At the DFT-r2SCAN level, GdTlSeTe (R3m) shows a total magnetic moment per atom of 1.75 μB/atom.
At the DFT-r2SCAN level, In₂PN (R3m, #160) shows a mass per unit volume of 5.587 g/cc, a ⟨dNN⟩ of 2.275 angstrom, an a-axis lattice constant of 3.841 angstrom, a lattice parameter c of 19.16 angstrom and an average nearest-neighbor distance at the 4-coordinate N site of 2.266 angstrom.
According to DFT-PBE, TaNbCN (P3m1) (+1% uniaxial strain along [1-100], other dimensions held) has a calculated E_gap of 0.00 eV.
At the optB88-vdW level, Pt₄Se₇Te (Cm, #8) (remark: doubtful: it relaxed to a cell whose proportions differ from the given one's by over 8%) shows a volume per atom of 22.9 A^3/atom.
According to DFT-PBEsol, an isolated sheet of NbTeSe has a density of electronic states g(E) within roughly 0.2 eV on either side of the Fermi level of 0.681 states/eV per atom and an average in-plane Young's modulus of the sheet of 60.59 N/m.
At the DFT-PBEsol level, WRuCN (P-6m2, #187) (under 12 GPa pressure) shows an a-axis lattice constant of 2.840 angstrom, a lattice parameter c of 11.11 angstrom, a mass per unit volume of 13.31 g/cc, a ⟨dNN⟩ of 2.123 angstrom, a distance from tungsten to the closest atom in its first coordination shell of 2.103 angstrom and a longest W–X distance (X = first-shell neighbor) of 2.158 angstrom.
According to GFN1-xTB (tight binding), Ga3AlO6 (Cm) (+1% uniaxial strain along [010]) has a total energy per atom referenced to zero strain of 0.584 meV/atom and a uniaxial stress σ (positive in tension) of 1.695 GPa.
According to SevenNet-l3i5 (machine-learned potential), AlInPAs (R3m, #160) (-1.5% (0001) biaxial strain) has a total energy per atom referenced to zero strain of 4.432 meV/atom and a half-trace of the in-plane stress tensor (compression negative) of -1.951 GPa.
In the lab, Sn4SSe3 (alloy, Pnma) shows a band gap of 0.99 eV (77 K). According to r²SCAN+rVV10, Sn4SSe3 (Pm) (remark: doubtful: the gap is so narrow that the bands may be crossed or inverted) has a calculated E_gap of 0.06 eV.
According to DFT-PBEsol, PbMgO₂ (Amm2, #38) (-1.5% (010) biaxial strain) has a calculated direct gap Eg,dir of 1.107 eV.
At the HSE06@PBE level, Sn₃MgO₄ (Cm, #8) shows a calculated E_gap of 1.90 eV.
At the HSE06@PBE level, InCl (Cmcm, #63) (-1.2% strain applied along the [010] axis) shows a calculated direct gap Eg,dir of 1.523 eV.
At the DFT-HSE06 level, Cd₂SSe (P3m1, #156) (P3m1 ordered phase, 50% dissimilar pairs) (remark: doubtful: it includes the strain energy of another functional's geometry) shows a ΔE relative to the P3m1 ordered structure (33% unlike pairs) of 0.296 meV/atom.
At the PET-OMAD-S (machine-learned potential) level, AlIn₄As₅ (Cm, #8) (+3% strain applied along the [010] axis) shows a volume per atom of 27.4 A^3/atom.
At the DFT-r2SCAN level, Cd3Zn2Se5 (R3m) (+0.5% biaxial strain in the (11-20) plane) shows an a-axis lattice constant of 4.204 angstrom, a lattice parameter c of 52.21 angstrom, a mass per unit volume of 5.407 g/cc, a ⟨dNN⟩ of 2.549 angstrom, a distance from selenium to the closest atom in its first coordination shell of 2.450 angstrom and a longest Se–X distance (X = first-shell neighbor) of 2.656 angstrom.
According to DFT-PBE, AlGa₅N₆ (Cm, #8) (-2.4% (001) biaxial strain) has an electron effective mass m* of 0.20 m_0.
According to DFT-PBEsol, Fe₂AsI (P-6m2, #187) has a volume per atom of 17.6 A^3/atom.
According to DFT-PBE, CoMoSi (F-43m, #216) (-3% (001) biaxial strain) has a volume per atom of 13.9 A^3/atom.
At the DFT-PBEsol level, Hg5S4Se (Cm) shows an average nearest-neighbor distance at the 4-coordinate Hg site of 2.572 angstrom.
According to optB88-vdW, Bi₂In₅Ag₃Au₂ (Cm, #8) (remark: doubtful: it includes the strain energy of another functional's geometry) has an enthalpy of formation of 0.06 eV/atom.
According to DFT-PBE, Ti6GaBSb (P-6) (at 4 GPa) has a calculated E_gap of 0.00 eV.
According to BLYP, PtCo₃Si₈ (Cmmm, #65) (remark: doubtful: it includes the strain energy of another functional's geometry) has an enthalpy of formation of -0.15 eV/atom.
According to SevenNet-l3i5 (machine-learned potential), LaBiAl2O6 (Fm-3m) has a lowest optical phonon frequency at Γ (imaginary shown as negative) of -197.6 1/cm.
According to DFT (LDA), Ru₂LaLiO₆ (P4/mmm, #123) (under 20 GPa pressure) (remark: doubtful) has a largest single-site spin moment (m_max) of 0.000 Bohr magnetons.
At the rVV10 level, MoAsBr (P-6m2, #187) shows a volume per atom of 21.0 A^3/atom.
According to r²SCAN+rVV10, tetragonal PdBi₂ (-3.6% strain applied along the [110] axis) (remark: doubtful) has a total energy per atom referenced to zero strain of 4.608 meV/atom.
At the DFT-PBE level, NiCoHfSi₂ (I-4m2, #119) (applied [001]–[110] shear of +1.2%) shows a total magnetic moment per atom of 0.15 μB/atom.
In experiments on Cu3N (cubic anti-ReO3, Pm-3m), the highest zone-centre phonon is 629.1 cm⁻¹ (film, FTIR reflectivity and transmissivity). According to PET-MAD-S 1.6 (machine-learned potential), Cu₃N (Pm-3m, #221) (remark: without LO-TO splitting) has a highest Γ-point phonon frequency of 680 1/cm.
At the AM05 level, B2NP (R3m) shows a volume per atom of 8.7 A^3/atom.
When SiC (α, P63mc) is measured, the electron mass is 0.6 m_e (averaged effective mass). According to PBE+D3(BJ), SiC (P63/mmc) has an electron effective mass m* of 0.42 m_0.
In experiments on Te (P3121), the volume is 34.00 Å³/atom (diffraction). At the DFT-r2SCAN level, Te (Pm-3m, #221) shows a volume per atom of 32.4 A^3/atom.
According to SevenNet-0 (machine-learned potential), ZnPbK₂Br₆ (P4/mmm, #123) (under 1.5 GPa pressure) has a volume per atom of 34.4 A^3/atom.